Computed values

| Crystal | Space group | Case | expt. | Theory | Remark | Result |
|---|---|---|---|---|---|---|
| FeOCl-type BrNTi | - | (001) surface plane | - | r2SCAN+rVV10 | - | surface formation energy 0.13 J/m^2 |
| Ca2P2Se6 | P21/c | - | - | PBEsol, at the ground state's structure | - | estimated depth of the Ce³⁺ 5d level below the conduction band edge 0.58 eV |
| N2NiTh | I4/mcm | - | - | DFT-r2SCAN | - | V/N 12.8 A^3/atom |
| Pd2SbY | Fm-3m | compare: mixture | - | RPBE | - | GGA-RPBE atomic volume 20.38 A^3/atom; energy of formation E_f at the RPBE level -0.836 eV/atom |
| PtW | P4/mmm | - | - | DFT-PBE | - | ΔHf -0.17 eV/atom |
| BaCuLaO4 | I4mm | - | - | DFT-r2SCAN | - | maximum on-site magnetic moment 0.74 μ_B; magnetisation μ0M 0.00 T; energy advantage of parallel spin alignment over the best alternative arrangement -142 meV per magnetic atom |
| Sr in a 1000 nm Ga21In15N36 layer doped at 1 × 10¹⁸ cm⁻³ | - | - | - | SRH generation in a device model with HSE06 levels and capture coefficients | - | log10(J_dark) -18.5 A/cm² |
| Cs2I6NaSb | P21/c | point defect H_i | - | the study of a defect (r2SCAN+rVV10, against HSE06's band edges) | - | energy of formation of the defect with the Fermi energy at the gap centre, in the growth limit that favours it 1.92 eV; ΔE_form(H_i, q = +1) at the VBM 0.57 eV |
| RbNaLi4Sb2 | R-3m | - | - | DFT-HSE06 | - | calculated band gap 1.21 eV |
| As4ClNaO6 | Cm | - | - | vdW-DF3-opt2 | - | ΔHf -1.39 eV/atom |
| AlGeLi | P4/nmm | - | AlGeLi (F-43m): volume 17.81 Å³/atom (293 K, diffraction) | DFT-r2SCAN | - | V/N 18.2 A^3/atom |
| RbGeBr3 | Pc | - | - | r2SCAN+rVV10 | - | ΔHf -1.19 eV/atom |
| CaIn2S4 | Fd-3m | - | density 4.1 g/cm³ (spinel) | DFT-r2SCAN | - | theoretical density 3.80 g/cc; energy relative to the most stable decomposition products 64 meV atom⁻¹; E_coh 3.86 eV/atom |
| GaInS3 | P-1 | - | GaInS3 (P61): band gap 2.73 eV (imaging spectroscopic ellipsometry) | DFT-r2SCAN | - | calculated band gap 2.52 eV |
| Cu3Pd | Fm-3m | - | - | DFT-PBE | - | ΔHf -0.06 eV/atom |
| β-BW | Cmcm | (111) surface plane | - | RPBE | - | DFT-RPBE adsorption energy E_ads of N -0.46 eV; DFT-RPBE adsorption energy E_ads of O -0.56 eV; RPBE adsorption energy of N relative to that of O 0.10 eV |
| Si: the Si(001) surface with 1 N and 1 H added, and 3 Si removed, structure a32205 | - | - | - | Our DFT code (PBEsol) | - | energy referenced to the starting point -0.42 eV |
| HfO2: monoclinic HfO2 with 2 F and 1 Ti added, and 1 Hf and 1 O removed, structure eb3ad3 | - | - | - | Our DFT code (PBEsol) | - | energy referenced to the starting point 0.23 eV |
| pyrochlore Cd2O7Sb2 | - | (211) surface plane, against: water | - | r2SCAN+rVV10 | - | ionisation potential from a semi-local functional 7.15 eV; EA (semi-local DFT) 5.79 eV |
| HSeY | P4/nmm | without spin polarization | - | r2SCAN+rVV10 | - | ΔHf -1.59 eV/atom |
| BaNiRuP2 | P4/nmm | (001) surface, another cut, no spin | - | r2SCAN+rVV10 | - | surface formation energy 1.16 J/m^2 |
| compound TiN (B1) with nitrogen richness equal to 1 | - | - | - | VASP (PBEsol) | - | mean work function 3.31 eV; spread of work function values 911 meV; average surface stress f 4.11 N/m |
| SnS, doped with 10^18.8 cm⁻³ Tl, grown at 350 °C with anion share 1 | - | - | - | VASP (PBEsol with hybrid band edges) | an upper limit | decimal logarithm of the compensation charge density in cm⁻³ 12 |
| 20 um 3C-SiC with 2E15/cm3 doping | - | - | - | VASP (PBE) | - | reverse bias at breakdown 1160 V; maximum electric field at breakdown 0.928 MV/cm; electric field at αn = 10⁴ cm⁻¹ 1.08 MV/cm; electron drift velocity vd at breakdown 1.59 10⁷ cm/s |
| 2H-I2Pb | - | - | density 6.16 g/cm³ (hexagonal (brucite type)) | rev-vdW-DF2 | - | theoretical density 6.01 g/cc; energy relative to the most stable decomposition products -634 meV atom⁻¹ |
| TlBiCl6 | C2/m | - | - | DFT-r2SCAN | - | ion-clamped dielectric constant (r²SCAN) 4.30 |
| LaPdBi | P4/nmm | (110) surface | - | DFT-r2SCAN | - | surface formation energy 0.60 J/m^2 |
| BaAcAl6 | P4/nmm | - | - | DFT-r2SCAN | the magnetic order is undecided | magnetization M 0.09 μB/atom |
| InHf3S6 | P-31m | - | - | DFT-r2SCAN | - | magnetization M 0.00 μB/atom |
| BP (dopant: Be, doping density: 10^19/cm³, growth: 900 °C at anion share 0) | - | - | - | Our DFT code (r2SCAN) | an upper limit | decimal logarithm of the compensation charge density in cm⁻³ 12 |
| O3SeZn | Pnma | - | - | DFT-r2SCAN | - | magnetization M 0.00 μB/atom |
| F6SnZn | Pn-3 | ion: Mn2+ | - | r2SCAN+U, scaled to measurement | - | r²SCAN+U emission energy Eem of Mn²⁺ 2.30 eV |